Calculated properties

[r2SCAN+SOC] HfTiSi2 [Pmc21], (110) surface, 9.0 Å film: WF = 3.37 eV
[LDA] body-centered cubic Nb (1 1 1) surface, 7.5 Å film: WF = 3.99 eV; vs measured: work function = 4.36 eV (bcc, single crystal, (111) face)
[PBE] Ga2Al3 [C2/m], (010) surface, 8.8 Å film: WF = 3.92 eV
[r2SCAN+rVV10] graphite (C) [P63/mmc], sheet, 1 layer (remark: doubtful): WF = 4.28 eV; vs measured: C (graphene, P63/mmc): work function = 4.34 eV (monolayer, film)